First-principles data

crystal	symmetry	system	theory	remark	result	measured
Sr2TiZrO6	C2/m	-	GGA-PBEsol	doubtful	directional harmonic mean hole mass ⟨1/m_h*⟩⁻¹ 2.086 mₑ	-
TaAu	No. 123	-	GGA-PBEsol	-	basal-plane ρλ 6.020 10⁻¹⁶ Ω m²; bulk resistivity × MFP, c direction 14.26 10⁻¹⁶ Ω m²	-
L12 Pt3Sn	Pm-3m	-1% biaxial strain in the (001) plane	GGA-PBEsol	-	minimum optical phonon frequency ω_min at the Γ point (imaginary modes negative) 89.04 cm-1	-
K2CdSnO4	I-4	-	r²SCAN+D3(BJ)-ATM	-	conduction-band effective mass 0.39 mₑ	-
LaCoPt2Al2	No. 66	-	GGA-PBEsol	-	cell volume per atom 16.9 Å^3/atom	-
CrB-type niobium monoboride	No. 63	(001) biaxial strain, ε = -0.8%	GGA-PBEsol	-	minimum optical phonon frequency ω_min at the Γ point (imaginary modes negative) 230.7 cm-1	-
zirconium silicate	No. 141	-	GGA-PBEsol	-	cell volume per atom 10.9 Å^3/atom	volume 10.88 Å³/atom (diffraction)
1T-hafnium diselenide	No. 164	under +1.2% shear between [1-100] and [11-20]	rev-vdW-DF2	doubtful: two programs disagree under rev-vdW-DF2	calculated band gap 0.29 eV	unstrained HfSe2 (P-3m1): band gap 1.1 eV
KRb3Br3ClF4	No. 38	-	SevenNet-l3i5 (machine-learned potential)	-	heat of formation -1.88 eV atom⁻¹	-
WMo2STe3Se2	No. 8	(001) in-plane biaxial strain of +3%, no out-of-plane cell relaxation	r²SCAN+rVV10	-	mean nearest-neighbour (NN) spacing 2.574 Å; minimum first-shell distance around Mo 2.431 Å; distance from molybdenum to the furthest atom in its first coordination sphere 2.742 Å	-
Ga2Al2PBi3	No. 156	-	TASK	-	calculated band gap 0.00 eV	-
fluorite-type strontium chloride	No. 225	(001) biaxial strain, ε = -1.5%	GGA-PBEsol	-	minimum optical phonon frequency ω_min at the Γ point (imaginary modes negative) 148.9 cm-1; κ_l,avg (300 K) 3.336 W m⁻¹ K⁻¹; κ_L (⊥ c, 300 K) 3.400 W m⁻¹ K⁻¹; c-axis lattice thermal conductivity at 300 K 3.209 W m⁻¹ K⁻¹; direction-averaged lattice contribution to the thermal conductivity at 300 K with every element isotopically pure 3.366 W m⁻¹ K⁻¹	unstrained SrCl2 (Fm-3m): thermal conductivity 2.2074 W/(m K) (ceramic, 299.01 K, hot pressed with 3 vol% TiO2, corrected for TiO2 and radiation, radial heat flow), thermal conductivity 2.2074 W/(m K) (ceramic, 299.01 K, 99% dense, hot pressed with 3 vol% TiO2, corrected for radiation and TiO2, radial heat flow)
rhombohedral potassium niobate	-	-	HSE12	-	calculated band gap 4.33 eV	-
Sn4SSeTe2	No. 160	(11-20) biaxial strain, ε = +1.2%	r²SCAN	-	relative change in the (11-20) interplanar spacing -0.688 %	-
CaHgO2	R-3m	+4.5% uniaxial strain along [11-20]	DD-r²SCANH	-	calculated band gap 4.77 eV	-
GaAl4N2As3	I-4m2	-	TM	-	calculated band gap 0.00 eV	-
NiAgSn8	No. 21	-	GGA-PBEsol	-	cell volume per atom 23.6 Å^3/atom	-
Sc5Co4Pt	No. 123	-	HSE	-	bulk modulus K 90 GPa	-
copper germanide	No. 194	-	GGA-PBEsol	-	heat of formation -0.03 eV atom⁻¹	-
IrAgCu2	P4/mmm	at 10 GPa	r²SCAN	without LO-TO splitting	maximum zone-center phonon frequency (no LO-TO splitting) 251 cm-1	-
NaBa2TaO5	Immm	-	MACE-MPA-0 (machine-learned potential)	-	heat of formation -2.71 eV atom⁻¹	-
XeF2	I4/mmm	at 4 GPa	PET-OMAD-S+D3(BJ) (machine-learned potential)	without LO-TO splitting	maximum zone-center phonon frequency (no LO-TO splitting) 489 cm-1	-
MgZn3S2SeTe	No. 6	-	vdW-DF3-opt1	-	heat of formation -0.79 eV atom⁻¹	-
barium disilicide	No. 191	(11-20) biaxial strain, ε = -3%	GGA-PBEsol	-	minimum optical phonon frequency ω_min at the Γ point (imaginary modes negative) 48.28 cm-1	-
InGa5BAs7	No. 160	[0001] axis strained uniaxially by -3%	HISS	-	calculated band gap 0.44 eV	-
SnSi7C8	No. 160	-	r²SCAN	-	directional harmonic mean hole mass ⟨1/m_h*⟩⁻¹ 0.603 mₑ	-
CsCl-type IrAl	-	[001] axis strained uniaxially by -0.75%	r²SCAN	without LO-TO splitting	maximum zone-center phonon frequency (no LO-TO splitting) 297 cm-1	-
PdAu2Zn2	No. 166	under an applied pressure of 6 GPa	SevenNet-0 (machine-learned potential)	without LO-TO splitting	maximum zone-center phonon frequency (no LO-TO splitting) 160 cm-1	-
Al5N2P2As	No. 160	[1-100] axis strained uniaxially by -3%	HSE	-	cell volume per atom 16.3 Å^3/atom	-
pyrochlore-type scandium disilicate	-	-	AM05	-	minimum optical phonon frequency ω_min at the Γ point (imaginary modes negative) -46.32 cm-1	-
ilmenite-type nickel titanate	-	[0001] axis strained uniaxially by -0.5%	SevenNet-l3i5 (machine-learned potential)	not the ground state	minimum optical phonon frequency ω_min at the Γ point (imaginary modes negative) 168.5 cm-1	-
Zr2N	No. 58	-	HISS	-	calculated band gap 0.00 eV	-